Computed values

GeN4Si2 [#227]; DFT (PBEsol); mass density 4.939 g/cc; nearest-neighbor distance averaged over all atoms 1.880 Å; unit cell dimension a 7.922 Å; mean separation ⟨d⟩ between silicon and its 4 closest neighbors 1.892 Å; mean separation ⟨d⟩ between germanium and its 4 closest neighbors 1.875 Å
Hg2ZnS2Se [P3m1], neutral Hg-on-Zn antisite, 24-atom cell, from the pure elements; PET-OMat-S+D3(BJ) (machine-learned potential); E_f 0.97 eV
K3P [P63/mmc], (0001) surface, 15.2 Å film; PBE+D3; calculated E_gap 0.25 eV
Bi3SbTe6 [Cm], sheet, 2 layers; PBE+D3 (remark: doubtful); ionization potential (IP) 4.98 eV
Br3CdISn [#8]; rev-vdW-DF2; enthalpy of mixing ΔH_mix from the C2/m end members CdSnBr4 and CdSnI4 3.054 meV/atom; hole effective mass mh* harmonically averaged over directions 1.115 m₀
MoS2TaTe2 [#187], Br replacing Te, 1 in 8; PBE+D3(BJ); density of states within about 0.4 eV of the Fermi energy 0.435 states/eV per atom
wurtzite GaN(10-10) surface [#186], 11.2 Å film; CHGNet 0.3.0 (machine-learned potential); surface energy per unit area 1.01 J/m^2
rhombohedral CNi3, Au replacing Ni, 1 in 24; DFT (PBEsol); density of states within about 0.4 eV of the Fermi energy 0.569 states/eV per atom
O2Ti-II(001) surface, 9.8 Å film; DFT (PBEsol); ionization potential (IP) 7.02 eV; vs experiment: O2Ti (P42/mnm): ionisation energy 7.36 eV (single crystal, (001) face, photoelectron spectroscopy)
AsB3PSb [#156]; DFT (LDA); E_f 0.08 eV per atom
Si2TiZr [#31]; DFT (PBE); unit cell dimension a 3.729 Å; b lattice parameter 6.769 Å; c-axis lattice parameter 5.182 Å; mass density 4.958 g/cc; nearest-neighbor distance averaged over all atoms 2.546 Å; closest atom–atom distance 2.446 Å
LiAgF2 [I-42d], (110) surface, 5.5 Å film; DFT (PBE); electron affinity 3.87 eV
MoRu(11-20) surface [#187], 5.5 Å film; DFT (PBE); electron work function 4.35 eV
TaAsCl [R3m], sheet, 2 layers; DFT (PBE); density of states within about 0.2 eV of the Fermi energy 0.509 states/eV per atom
O4TiZr(010) surface [#11], 3.8 Å film; DFT (r2SCAN); electron affinity 3.38 eV
monoclinic InSe, two-dimensional structure, 2 layers; DFT (LDA); calculated E_gap 1.46 eV; vs experiment: InSe (layered, R3m): optical gap 1.73 eV (few layers, 3 layers, 8 K, photoluminescence)